First-principles data

crystal	symmetry	system	theory	remark	result	observed
Cd3PCl3	Pm	on the lattice of Cd3AsCl3	r2SCAN	-	G_H 7.91 GPa; Young's modulus E in the Hill approximation 20.09 GPa; Poisson's ratio (Voigt–Reuss–Hill average) 0.270; longitudinal sound speed in the polycrystalline material 2.639 km s⁻¹; polycrystalline transverse sound velocity 1.481 km s⁻¹	-
HgZnSSe	R3m	+3% biaxial strain in the (0001) plane, other dimensions held	LDA	-	E_strained − E_unstrained 16.91 meV/atom; mean in-plane normal stress in the tension-positive convention 3.678 GPa	-
orthorhombic C₄H₆I₂N₂Zn	Cmcm, no. 63	2 GPa	LDA	-	volume 13.8 A^3/atom	C4H6I2N2Zn (Cmcm) at ambient pressure: volume 17.37 Å³/atom (220 K, diffraction)
orthorhombic TiMnFePt	Pmmm, no. 47	uniaxially strained by -2.4% along [001]	PBEsol	-	calculated energy gap 0.00 eV	-
tetragonal Y₂RePt₃Si₄	P4̄m2, no. 115	-	SevenNet-0 (machine-learned potential)	-	G_H 30.77 GPa; Young's modulus E in the Hill approximation 86.90 GPa; C11 191.5 GPa; C12 139.8 GPa; C13 150.8 GPa; C33 224.0 GPa	-
ε-Ti₂N	P4₂/mnm, no. 136	+2.4% biaxial strain parallel to (100)	GFN1-xTB (tight binding)	-	volume 12.3 A^3/atom	unstrained Ti2N (P42/mnm): volume 12.37 Å³/atom (diffraction)
monoclinic CaAu₂GeS₂Se₂	C2, no. 5	-1.2% biaxial strain parallel to (100)	PBE0	-	calculated smallest valence-to-conduction band gap at the same k-point 2.942 eV	-
tetragonal Hf₃ZrO₈	I4̄2m, no. 121	+1% biaxial strain parallel to (001)	PBEsol	-	lowest ω_opt(Γ) (< 0 if imaginary) 58.03 cm^-1; average ε_∞ 5.293; isotropically averaged refractive index n(λ → ∞) 2.301; birefringence (n_e − n_o) -0.139	-
tetragonal HfTi₃N₂	P4mm, no. 99	uniaxially strained by +2.25% along [001]	HSE06	-	calculated energy gap 0.00 eV	-
monoclinic ZnSb₂SeSCl₂	Cm, no. 8	-	PBEsol	-	average electron effective mass 0.29 m₀	-
rhombohedral Ga₄Al₃NAs₆	R3m, no. 160	-	LDA	doubtful: it includes the strain energy of another functional's geometry	formation energy per atom -0.38 eV/atom	-
tetragonal In₂GaBN₄	I4̄2m, no. 121	-	MS1	-	volume 11.7 A^3/atom	-